First-principles data

* chalcopyrite NaPN2: PET-OMat-S+D3(BJ) (machine-learned potential) volume per atom 10.7 Å³/atom [experiment: volume = 10.78 Å³/atom (diffraction)]
* NbRuAs in F-43m: GGA-PBEsol ΔH_f -0.48 eV/atom
* SrEuPt2Ge6 in Amm2: MS-PBEl magnetization M 0.68 μB/atom
* HfO2 in P42/nmc, -1% uniaxial strain along [110]: r2SCAN meta-GGA static ε_r 94.2 [experiment: HfO2 (phase not stated): static permittivity = 25 (gate dielectric)]
* Pd5Pt in No. 123: EAM (force field) (remark: without LO-TO splitting) highest-frequency Γ mode without LO–TO splitting 209 1/cm
* In2B4P3Sb3 in No. 156: PET-OMAD-S (machine-learned potential) volume per atom 19.0 Å³/atom
* In4SeS3 in Cm: MACE-MPA-0+D3(BJ) (machine-learned potential) ΔH_f -0.58 eV/atom
* Ti2Al in P63/mmc: GGA-PBEsol ΔH_f -0.31 eV/atom
* ZrNbCN in No. 123: SCAN+rVV10 ΔH_f -1.30 eV/atom
* Eu2PdCuP2 in No. 187: GGA-PBEsol lowest Γ-point phonon frequency excluding acoustic modes (imaginary reported as negative) 78.15 1/cm
* InNbO4 in No. 14: PBEsol0 computed minimum vertical band gap 4.223 eV
* Pd3FeAg2 in No. 123: r2SCAN meta-GGA mass per unit volume 10.63 g/cm³, ⟨d_NN⟩ 2.697 Å, lattice parameter a 2.901 Å, unit cell dimension c 10.97 Å, avg. NN distance at the Ag site (14 neighbors) 2.976 Å
* MoPb2 in No. 140: HSE06 hybrid DFT ΔH_f 0.38 eV/atom
* In2SnGeTe4 in P2/m: r2SCAN meta-GGA computed energy gap 0.00 eV
* In2GaAsP2 in No. 44: r2SCAN meta-GGA (remark: without LO-TO splitting) highest-frequency Γ mode without LO–TO splitting 355 1/cm
* TaHfMo2P4 in No. 38: PET-OMat-S (machine-learned potential) Voigt–Reuss–Hill shear modulus 108.7 GPa, Young's modulus E in the Hill approximation 272.4 GPa, Voigt-Reuss-Hill Poisson ratio ν_VRH 0.253, speed of sound (longitudinal, polycrystalline) 6.065 km s⁻¹, polycrystalline shear wave velocity 3.486 km s⁻¹, Debye temperature from elastic wave velocities 460.6 K
* Sc3CoPd2 in No. 123: SevenNet-0 (machine-learned potential) (remark: without LO-TO splitting) highest-frequency Γ mode without LO–TO splitting 194 1/cm
* MgHg3S4 in P3m1, +2.25% shear strain between [1-100] and [0001]: GGA-PBEsol energy relative to the unstrained structure 0.527 meV atom⁻¹, stress in shear 0.305 GPa
* Li4Sr3SnGeN6 in No. 8: SevenNet-0 (machine-learned potential) ΔH_f -0.56 eV/atom
* Ge3Si5 in No. 160, -0.8% uniaxial deformation along [0001]: mBJ computed minimum vertical band gap 1.400 eV
* SrCu2O4 in Pmna: GGA-PBEsol volume per atom 13.5 Å³/atom
* Sr2Lu2AgAuS6 in No. 38: PET-OMAD-S (machine-learned potential) bulk modulus 55 GPa
* Hf2ZrAlC4 in No. 47: r2SCAN meta-GGA electron-phonon mass enhancement parameter λ 0.468, mean free path l_e of conduction electrons at room temperature 6.235 nm
* Al3PAsSb in P3m1: GGA-PBEsol directionally averaged hole effective mass (harmonic mean) 0.245 m0, Voigt–Reuss–Hill shear modulus 36.39 GPa, Young's modulus E in the Hill approximation 92.59 GPa, C11 122.3 GPa, C12 42.44 GPa